We ran the RPA on the volume (on PBEsol's orbitals) on cubic ZrMgF6 and found that its RPA atomic volume is 15.91 Å^3/atom.
When Cu2AgKCl4 (space group I222) is calculated with the RPA on the volume (on PBEsol's orbitals), the RPA atomic volume is 24.63 Å^3/atom.
When LiKS (space group P6_3/mmc) is calculated with the RPA on the volume (on PBEsol's orbitals), the RPA atomic volume is 22.42 Å^3/atom.
When Ra2RbSbBr2 (space group P-3m1) is calculated with the RPA on the volume (on PBEsol's orbitals), the RPA atomic volume is 43.69 Å^3/atom.
We ran the RPA on the volume (on PBEsol's orbitals) on Na2GeO3 (space group Cmc2_1) and found that its RPA atomic volume is 13.89 Å^3/atom. When Na2GeO3 (Cmc21) is measured, the volume is 13.78 Å³/atom (diffraction).
We ran the RPA on the volume (on PBEsol's orbitals) on La2BaS4 (space group I-42d) and found that its RPA atomic volume is 24.96 Å^3/atom.
We ran the RPA on the volume (on PBEsol's orbitals) on Li3SiBO5 (space group P2_1) and found that its RPA atomic volume is 8.59 Å^3/atom.
We ran the RPA on the volume (on PBEsol's orbitals) on MgLi7N3 (space group R-3m) and found that its RPA atomic volume is 9.09 Å^3/atom.
When NaBiTi2O6 (space group R3) is calculated with the RPA on the volume (on PBEsol's orbitals), the RPA atomic volume is 11.79 Å^3/atom.
We ran the RPA on the volume (on PBEsol's orbitals) on Sr2SiS4 (space group P2_1/m) and found that its RPA atomic volume is 24.14 Å^3/atom.
We ran the RPA on the volume (on PBEsol's orbitals) on α-GaLiO2 and found that its RPA atomic volume is 8.86 Å^3/atom. In the lab, GaLiO2 (Pna21) shows a volume of 10.75 Å³/atom (diffraction).
When Cs4I3Cl (space group P4/mmm) is calculated with the RPA on the volume (on PBEsol's orbitals), the RPA atomic volume is 43.51 Å^3/atom.
When BaS2 (space group C2/c) is calculated with the RPA on the volume (on PBEsol's orbitals), the RPA atomic volume is 29.15 Å^3/atom. In experiments on it, the volume is 29.04 Å³/atom (diffraction).
When Na2Li6PtO6 (space group R-3) is calculated with the RPA on the volume (on PBEsol's orbitals), the RPA atomic volume is 9.19 Å^3/atom.
When NaBeAs (space group P63/mmc) is calculated with the RPA on the volume (on PBEsol's orbitals), the RPA atomic volume is 18.74 Å^3/atom. Measurements on NaBeAs (P63/mmc) find a volume of 18.85 Å³/atom (diffraction).
When LiTlCl4 (space group C2/m) is calculated with the RPA on the volume (on PBEsol's orbitals), the RPA atomic volume is 23.76 Å^3/atom.
We ran the RPA on the volume (on PBEsol's orbitals) on jadeite-type NaAlGe2O6 (space group C2/c) and found that its RPA atomic volume is 11.07 Å^3/atom.
We ran the RPA on the volume (on PBEsol's orbitals) on TiLi2SiO5 (space group P4/nmm) and found that its RPA atomic volume is 10.13 Å^3/atom.
When KZnSb (space group P63/mmc) is calculated with the RPA on the volume (on PBEsol's orbitals), the RPA atomic volume is 30.65 Å^3/atom. In experiments on it, the volume is 31.24 Å³/atom (diffraction).
We ran the RPA on the volume (on PBEsol's orbitals) on Rb3SbSe4 (space group I-43m) and found that its RPA atomic volume is 34.82 Å^3/atom.
When Na2SeO4 (space group Fddd) is calculated with the RPA on the volume (on PBEsol's orbitals), the RPA atomic volume is 13.83 Å^3/atom. When Na2SeO4 (Fddd) is measured, the volume is 13.94 Å³/atom (diffraction).
We ran the RPA on the volume (on PBEsol's orbitals) on LiNa5Si2O7 (space group P1) and found that its RPA atomic volume is 12.24 Å^3/atom.
When Na2N3F (space group C2/m) is calculated with the RPA on the volume (on PBEsol's orbitals), the RPA atomic volume is 13.09 Å^3/atom.
We ran the RPA on the volume (on PBEsol's orbitals) on ZnTiN2 (space group Pna21) and found that its RPA atomic volume is 12.18 Å^3/atom.
We ran the RPA on the volume (on PBEsol's orbitals) on orthorhombic GaLaO3 (space group Pnma) and found that its RPA atomic volume is 11.84 Å^3/atom. As measured, it has a volume of 11.78 Å³/atom (diffraction).